{"compound": "NiFe2TiO6", "space_group": "R3, no. 146", "method": "DFT-PBEsol", "calculated electronic band gap [eV]": 0.00}
{"compound": "Ca3SiO", "space_group": "Pnma, no. 62", "system": "4.5 GPa", "method": "GW (G0W0@HSE06)", "calculated electronic band gap [eV]": 0.79, "experimental value": "Ca3SiO (Pnma) at ambient pressure: band gap 0.87 eV (powder, diffuse reflectance)"}
{"compound": "B3P2As", "space_group": "Pmm2, no. 25", "method": "DFT-PBEsol", "compression modulus [GPa]": 160}
{"compound": "Cu2ZnSnS4 (CZTS)", "space_group": "Aem2, no. 39", "method": "DFT-PBEsol", "cell volume per atom [A^3/atom]": 19.7, "experimental value": "Cu2ZnSnS4 (I-4): volume 20.02 Å³/atom (293 K, diffraction)"}